Calculated properties

formula	space group	case	method	remark	result	experiment
monoclinic Nb2Ti5(001) slab	#15	13.4 Å thick layer	MACE-MPA-0 (machine-learned potential)	-	E_surf 1.9 J m⁻²	-
orthorhombic AlZrMg14	#38	Pb-on-Mg substitution (site 5 of 7), substitution level 1/28	AM05	doubtful: it includes the strain energy of another functional's geometry	substitution energy E_sub -0.2 eV	-
rhombohedral ZnCd7SeTe7	#160	neutral Te on the Cd site (site 3 of 7), 48-site supercell	HSE06 hybrid DFT	-	calculated widest band gap in the vicinity of the Fermi level 0.905 eV; calculated energy separation between the highest filled and lowest empty states 0.905 eV	-
orthorhombic InTiHf3	#63	-	MACE-MPA-0 (machine-learned potential)	-	formation energy per atom -0.1 eV/atom	-
triclinic ZnLa2O4	#2	As-on-O substitution (site 4 of 4), substitution level 1/16	r2SCAN meta-GGA	-	substitution energy E_sub 4.2 eV	-
tetragonal RhIr2(001) slab	#141	11.4 Å thick layer	TASK	-	mean density of states in a window of roughly ±0.2 eV centred on EF 1.069 states/eV per atom	-
rhombohedral InAg2AuCa4	#166	Ga-on-Au substitution, substitution level 1/4	HSE12	-	mean density of states in a window of roughly ±0.4 eV centred on EF 0.424 states/eV per atom	-
tetragonal NiPd2Pt2Fe5	#99	-	SevenNet-0 (machine-learned potential)	-	volume per atom 13 Å³/atom	-
monoclinic InIrO4	#14	Cl-on-O substitution (next to 2 In and 1 Ir), substitution level 1/16	MS-PBEl	doubtful: it includes the strain energy of another functional's geometry	substitution energy E_sub 2.1 eV	-
RbH2OF	Pnma	(010) surface, 6.2 Å film	HSE06 hybrid DFT	-	CBM depth below vacuum 1.0 eV	-
orthorhombic Pt3La3P2(110) slab	#63	7.8 Å thick layer	r2SCAN meta-GGA	-	WF 3.7 eV	-
monoclinic Hf4SiC2	#11	neutral missing Hf atom (3-fold site), 28-site supercell	r2SCAN+SOC	-	mean density of states in a window of roughly ±0.4 eV centred on EF 0.408 states/eV per atom	-
rhombohedral Nb3Ta4(0001) slab	#166	19.8 Å thick layer	r2SCAN+SOC	-	mean density of states in a window of roughly ±0.2 eV centred on EF 1.234 states/eV per atom	-
tetragonal Ru2TaGe	#139	-	r2SCAN+SOC	-	formation energy per atom -0.4 eV/atom	-
monoclinic ordered Cd0.4Zn0.6Te	#8	neutral missing Te atom (site 5 of 5), 30 atoms per supercell, pure elements as reference	r2SCAN meta-GGA	-	energy of formation 2.7 eV	-
monoclinic AgCu7Sr2As4	#9	well-separated dopants	SevenNet-l3i5 (machine-learned potential)	-	energy of the pair relative to the two isolated defects 0.060 eV	-
tetragonal Ca4Sb2S	#122	neutral interstitial Ca, 28 atoms per supercell, pure elements as reference	AM05	doubtful: it includes the strain energy of another functional's geometry	energy of formation 2.6 eV	-
tetragonal Co4Fe5(110) slab	#139	11.9 Å thick layer	r2SCAN meta-GGA	-	average nearest-neighbor distance 2.424 Å; z_max − z_min of the slab's atomic positions 10.01 Å; minimum nearest-neighbour distance 2.385 Å	-
monoclinic In2ScN3	#9	Mg-on-In substitution (site 2 of 2), substitution level 1/12	HSE06 hybrid DFT	doubtful: it includes the strain energy of another functional's geometry	substitution energy E_sub 0.6 eV	-
AlMoTi2	-	thin (110)-oriented layer, ≈14 Å thick, Ti → Ta substitution at the outermost Ti sites	HSE06 hybrid DFT	-	WF 5.0 eV	-
orthorhombic Bi2InAlSc8N4	#44	-	r2SCAN meta-GGA	-	volume per atom 17 Å³/atom	-
BaPdZnSb2	P4/nmm	(110) surface, 4.8 Å film	vdW-DF2	doubtful: it includes the strain energy of another functional's geometry	E_surf 0.5 J m⁻²	-
orthorhombic SnSr2O4(110) slab	#64	5.2 Å thick layer	GGA-PBEsol	-	calculated electronic band gap 2.2 eV	bulk SnSr2O4 (Cmce): optical gap = 4.6 eV (roughly, at an unstated temperature, by optical absorption)
Hf2TiRh2NiAl3	Amm2	neutral Al-on-Rh antisite, 27-atom cell	HSE06 hybrid DFT	-	mean density of states in a window of roughly ±0.4 eV centred on EF 0.259 states/eV per atom	-